First-principles data

LiSnS3 in P4mm by r2SCAN -> volume per atom 24.7 Å3/atom
Cu3In2AlO6 in P-3m1 by SevenNet-l3i5 (machine-learned potential) -> bulk modulus K 143 GPa
HfSe2, sheet, +1% biaxial strain in its plane by PBE -> ionization potential (IP) 6.48 eV
KAuS in Cmcm, -2.4% [001] uniaxial strain, lateral dimensions fixed by PBEsol -> average nearest-neighbor distance ⟨dNN⟩ 2.603 Å, minimum distance from K to its nearest neighbors 3.200 Å, longest K bond length in the first coordination shell 3.785 Å
B2 TaRu in Pm-3m by PBEsol -> volume per atom 15.5 Å3/atom; vs measured: volume = 16.19 Å³/atom (diffraction)
HfNbTi2Si4 in Pmmm, (100)-plane biaxial strain: +1.6% by PET-OMat-S (machine-learned potential) -> strain energy 4.866 meV/atom, avg. in-plane stress (+ = tension) 3.145 GPa
YBiSbO4Br in I4/mmm, (001)-plane biaxial strain: +1.5% by HSE06@PBE -> calculated smallest valence-to-conduction band gap at the same k-point 2.467 eV
HgCd7S6Se2 in Cm by r2SCAN (remark: doubtful: it includes the strain energy of another functional's geometry) -> formation energy -0.73 eV per atom
dhcp Co in P6_3/mmc by MACE-MPA-0 (machine-learned potential) -> lowest zone-centre optic mode frequency (negative when imaginary) 98.93 cm-1
CuZn2O3 in P3m1 by r2SCAN -> volumetric mass density 5.741 g/cm^3, average nearest-neighbor distance ⟨dNN⟩ 1.959 Å, a 3.214 Å, lattice constant c 15.66 Å, avg. NN distance at the Cu site (4 neighbors) 1.958 Å
ZrCr3N4 in Cmmm by revPBE (remark: doubtful) -> DOS near EF (about ±0.2 eV) 0.296 states/eV per atom, degree of spin polarisation around EF 19.66 %
NbP in P6_3/mmc, from an initial WZ structure by r2SCAN (remark: doubtful: it includes the strain energy of another functional's geometry) -> E − E(I41md) 426.6 meV/atom
WReO6 in P4/mmm, shear strain of +2.4% between the [001] and [100] directions by PBE -> DOS near EF (about ±0.2 eV) 0.172 states/eV per atom, strain energy 1.650 meV/atom, shear stress 1.589 GPa
HfSSe in P3m1, -1% uniaxial deformation along [11-20] by GW (G₀W₀@PBE) -> calculated smallest valence-to-conduction band gap at the same k-point 2.264 eV
PtNi2PdGe2Si2 in Pm by rSCAN -> DOS near EF (about ±0.2 eV) 0.245 states/eV per atom
TaC in P6_3/mmc by r2SCAN -> lowest zone-centre optic mode frequency (negative when imaginary) 175.1 cm-1
AgHF2 in R-3m by PBEsol -> volume per atom 13.8 Å3/atom
LiTaO3 in Cmcm by PBE -> formation energy -2.57 eV per atom; vs measured: LiTaO3 (hexagonal, R3c): formation enthalpy = -1419.2 kJ/mol, or -2.9418 eV/atom (298 K)
Ni2BiBr in R-3m, at a pressure of 2 GPa by LDA+SOC -> calculated band gap 0.00 eV
Mn2Ge2Se3Te in Pm by rev-vdW-DF2 -> magnetic moment 1.19 μ_B/atom
MnPd in P-6m2 by SevenNet-l3i5 (machine-learned potential) (remark: not the ground state) -> formation energy 0.04 eV per atom
MoVP2I2 in P-6m2 by LDA -> DOS near EF (about ±0.2 eV) 1.038 states/eV per atom, degree of spin polarisation around EF 45.20 %, largest atomic spin magnetic moment 1.278 μ_B
MoSe2, 2D sheet, in-plane uniaxial ε = -1.2%, ⊥ shortest lattice translation by GFN1-xTB (tight binding) (remark: without LO-TO splitting) -> top zone-centre optical mode 304 cm-1
K4TiSe4 in P-43m by PBEsol (remark: doubtful) -> electron band mass 1.67 m_e
ZrTiO4 in P-4m2 by PBE -> formation energy -3.09 eV per atom; vs measured: ZrTiO4 (Pbcn): formation enthalpy = -2024.1 kJ/mol (298 K)
CaCl2 in R-3m by PBE+D3(BJ) -> electron band mass 0.93 m_e
InB2N2P in Imm2 by PBE -> calculated band gap 0.00 eV
WMo3S5Se3 in Pm, shear strain of +6.75% between the [010] and [001] directions by LDA -> calculated band gap 0.66 eV
InGaPSb in Pmm2, -0.8% biaxial strain in the (001) plane by CHGNet 0.3.0 (machine-learned potential) (remark: doubtful: it relaxed to a cell whose proportions differ from the given one's by over 8%) -> strain energy 0.391 meV/atom, avg. in-plane stress (+ = tension) -0.252 GPa
ScHfN2F in P-6m2 by PBE -> DOS near EF (about ±0.2 eV) 0.297 states/eV per atom
antifluorite Rb2S in Fm-3m by PBEsol -> static εr 6.3
La2CoZrO6 in Fm-3m by HSE06 (remark: not the ground state) -> magnetic moment 0.30 μ_B/atom